an independent-particle absorption spectrum (r2SCAN+rVV10, shifted to HSE06's gap) predicts that NaNb2O4Br3 (Cmm2) (gap: HSE06, wavelength: 589, thickness: 500) has a calculated height of the onset of absorption above the band gap of 0.97 eV, a spread of the onset of absorption between polarisations of 0.11 eV, an absorption coefficient at 589 nm of 0.07 per μm, a limiting solar efficiency of a film 500 nm thick of 8.6 %, a refractive index at 589 nm of 2.20 and a birefringence at 589 nm of 0.446.
r2SCAN gives Ti5Pb3O (P6_3/mcm) a volume of 17.5 Å³ per atom.
PBEsol gives Ti2SbTe (P-6m2) a volume of 21.1 Å³ per atom.
r2SCAN gives MoNiP (P-62m) a volume of 12.1 Å³ per atom. Experiment gives MoNiP (P-62m) a volume of 12.24 Å³/atom (diffraction).
r2SCAN gives WCdAs2 (P-6m2) a net magnetic moment of 0.00 μB per atom.
r2SCAN predicts that CsHBr4 (Cm) has a net magnetic moment of 0.00 μB per atom.
r2SCAN predicts that Tl2ZrTeO6 (Fm-3m) has a static dielectric constant of 39.9.
r2SCAN+rVV10 predicts that KTlCl2 (P4/mmm) (remark: without LO-TO splitting) has a highest zone-center phonon frequency of 146 cm⁻¹.